Computed values

| formula | symmetry | case | functional | remark | result | measured |
|---|---|---|---|---|---|---|
| WVS4 | P-6m2 | - | LDA | doubtful | volume per atom 17 Å³/atom | - |
| AlGaO3 | R32 | R32 order with 12% unlike pairs | LAK | - | calculated band-gap energy 5.1 eV | AlGaO3 (alloy, R-3c): band gap 6.45 eV (film, XPS energy-loss onset) |
| wurtzite LiF | P63mc | +2% biaxial strain in the (11-20) plane | GGA-PBEsol | - | strain perpendicular to the (11-20) plane -1.935 % | - |
| InTe (indium monotelluride) | - | 2D sheet, on the lattice of InSe | GGA-PBEsol | without LO-TO splitting | ω_max(Γ) 224 1/cm | - |
| Mn3CrNaO8 | P-1 | - | GGA-PBEsol | - | volume per atom 12 Å³/atom | - |
| VNbO5 | Cm | at 16 GPa | GGA-PBE | - | directional harmonic mean hole mass ⟨1/m_h*⟩⁻¹ 1.825 m₀ | - |
| CsPbBr3 | I4/mcm | - | LDA | - | volume per atom 37 Å³/atom | CsPbBr3 (Pnma): volume 39.83 Å³/atom (diffraction) |
| InAuCl4 | C2/m | - | LDA | - | calculated lowest direct band-gap energy E_dir 0.888 eV | - |
| purple plague (AuAl2) | Fm-3m | at 12 GPa | LDA | - | electronic density of states near the Fermi level (within about 0.2 eV) 0.289 states/eV per atom; mean magnitude of the group velocity on the Fermi surface 10.95 10⁵ m/s | - |
| Bi4Fe3Tm3 | Fdd2 | - | GGA-PBE | - | formation enthalpy -0.2 eV per atom | - |
| ordered GeS0.25Se0.5Te0.25 | Pm | -0.75% uniaxial strain along [100] | r2SCAN+rVV10 | - | lattice parameter a 4.535 Å; b-axis lattice constant 3.858 Å; lattice parameter c 11.07 Å; mass per unit volume 5.213 g/cm3; average nearest-neighbor distance ⟨d_NN⟩ 2.525 Å; shortest Se–X distance (X in the first shell) 2.550 Å | - |
| Ba2Te3 | I4_1md | - | GGA-PBE | - | volume per atom 40 Å³/atom | - |
| PtCo2Fe3 | P-3m1 | - | GGA-PBEsol | - | electronic density of states near the Fermi level (within about 0.2 eV) 1.058 states/eV per atom; near-E_F spin polarization -72.70 %; largest local spin magnetic moment μ_spin 2.736 μB | - |
| ordered Mg0.25Cd0.25Zn0.5O | Amm2 | - | PET-OMat-S (machine-learned potential) | - | volume per atom 14 Å³/atom | - |
| IrTaBa2O6 | P4/mmm | - | rSCAN | doubtful: it includes the strain energy of another functional's geometry | formation enthalpy -2.6 eV per atom | - |
| ordered Sn0.4Ge0.6Se | C2/m | -2% biaxial strain in the (001) plane | GGA-PBEsol | - | total energy per atom referenced to zero strain 7.624 meV per atom; average in-plane stress (tensile positive) -2.480 GPa | - |
| ordered Sn0.5Si0.5O2 | Cmmm | +1.6% uniaxial strain along [100], other dimensions held | rigid-ion Morse (force field) | - | total energy per atom referenced to zero strain 3.667 meV per atom; uniaxial stress (tension positive) 7.135 GPa | - |
| GaIn5Sb6 | C2/m | - | r²SCAN | - | formation enthalpy 0.0 eV per atom | - |
| PbBeF4 | Pnma | - | LDA | - | electron band mass 0.79 m₀ | - |
| NbTe2 (niobium ditelluride) | R3m | - | RPBE | doubtful: it includes the strain energy of another functional's geometry | formation enthalpy -0.4 eV per atom | - |
| ordered Cd0.5Zn0.5O | P-4m2 | at 4 GPa | GGA-PBEsol | - | volume per atom 13 Å³/atom | - |
| YAlO3 (yttrium orthoaluminate) | Cm | - | SCAN | - | electron band mass 0.42 m₀ | - |
| V2TaMoO8 | Cmmm | - | GGA-PBE | - | electronic density of states near the Fermi level (within about 0.4 eV) 0.477 states/eV per atom; near-E_F spin polarization 73.71 %; largest local spin magnetic moment μ_spin 1.522 μB | - |
| V2AgLaO6 | P4/mmm | at 4 GPa | GGA-PBE | - | net magnetization 0.2 μB/atom | - |